In experiments on Al2S3 (P61), the band gap is 4.1 eV. According to hybrid DFT (HSE06), aluminium sulphide (Al2S3) [Imm2] has a calculated min. direct gap of 3.091 eV and a hole eff. mass (directional harmonic avg.) of 1.068 m₀. According to r2SCAN+SOC, N1 Si1 Ti2 [R-3m] has an E_form of -1.20 eV/atom. According to rVV10, TCNE (C6N4) [P-43m] (remark: doubtful: two programs disagree under rVV10) has a relative energy vs. the P21/c polymorph of -150.7 meV per atom. At the PET-OMat-S (machine-learned potential) level, Zr4RhCo [I422] (remark: without LO-TO splitting) shows a highest phonon wavenumber at q = 0 (without LO–TO splitting) of 198 cm^-1. According to DFT (LDA), C6H2Cl2O4 [P2_1/c] (+2% biaxial strain in the (001) plane) has a calculated min. direct gap of 1.022 eV. At the MACE-MPA-0 (machine-learned potential) level, Cr1 Ir1 [P4/mmm] shows a bulk modulus of 245 GPa. According to DFT (r2SCAN), Au1 Pt2 Sr6 [P-31m] has a cell parameter a of 7.530 Å, a lattice constant c of 7.150 Å, a ρ_calc of 5.263 g/cm³, an average nearest-neighbor distance ⟨dNN⟩ of 3.030 Å, a shortest Sr–neighbor distance in the first coordination shell of 3.012 Å and a maximum first-shell bond length around strontium of 3.172 Å. At the CHGNet 0.3.0 (machine-learned potential) level, F6 Hg2 Mg1 [P-31m] shows a stiffness matrix element C11 of 96.21 GPa, a stiffness matrix element C12 of 82.08 GPa, a stiffness matrix element C13 of 58.74 GPa, a stiffness matrix element C33 of 67.85 GPa and a stiffness matrix element C44 of -13.72 GPa. At the DFT-PBEsol level, Cd2 Pt6 Si1 [C2/m] shows a mean bond length between the Cd site and its 17 nearest neighbours of 3.162 Å. At the SevenNet-l3i5 (machine-learned potential) level, scheelite LuNbO4 [I41/a] (+1.6% biaxial strain in the (001) plane) shows an energy relative to the unstrained structure of 6.111 meV per atom and a ⟨σ∥⟩ (tension positive) of 4.856 GPa. According to rev-vdW-DF2, Mo1 Se10 Sn2 Zr2 [P3m1] has an E_form of -0.72 eV/atom. In experiments on SnO2 (P42/mnm), the volume is 11.91 Å³/atom (diffraction). According to MACE-MPA-0 (machine-learned potential), pyrite-type SnO2 [Pa-3] has a volume per atom of 11.4 A^3/atom. According to WC, Bi1 Ti1 Zr2 [Cmcm] has a calculated band-gap energy of 0.00 eV. At the DFT-PBEsol level, Al1 Ba3 F1 O4 [I4/mcm] (on the lattice of Sr3AlO4F) shows a calculated min. direct gap of 4.272 eV. At the HSE06+D3(BJ) level, CuSnO2 [C2/m] shows a magnetic moment per atom of 0.00 μB/atom. At the DFT-PBEsol level, N1 Ti8 [P4_2/mnm] (remark: without LO-TO splitting) shows a highest phonon wavenumber at q = 0 (without LO–TO splitting) of 618 cm^-1. According to AM05, CoIn2 [Fddd] (+0.75% uniaxial strain along [001]) has a density of states N(E) averaged over approximately EF ± 0.4 eV of 0.954 states/eV per atom. In the lab, Ag1 P1 S3 (C2/m) shows a volume of 21.13 Å³/atom (diffraction). According to hybrid DFT (HSE06), Ag1 P1 S3 [Immm] has a volume per atom of 27.0 A^3/atom. At the DFT-PBEsol level, F2 Mg3 Sn1 [Cmcm] (at 1 GPa) shows a volume per atom of 16.4 A^3/atom. At the PET-OMAD-S (machine-learned potential) level, C8 Si4 Ta1 Ti3 [R3m] shows a volume per atom of 11.8 A^3/atom. At the DFT-PBEsol level, As1 Se2 Sn1 [P2_1/m] shows a calculated band-gap energy of 0.00 eV. According to DFT-PBEsol, NaLi2IrH6 [P-3m1] has a volume per atom of 11.4 A^3/atom. At the hybrid DFT (HSE06) level, PdSiTe [Pca21] (+1% biaxial strain in the (100) plane) shows a calculated band-gap energy of 0.00 eV. At the DFT (r2SCAN) level, Mn1 Ni2 Rh1 Se8 [C2/m] (at 1 GPa) (remark: not the ground state) shows a calculated band-gap energy of 0.00 eV.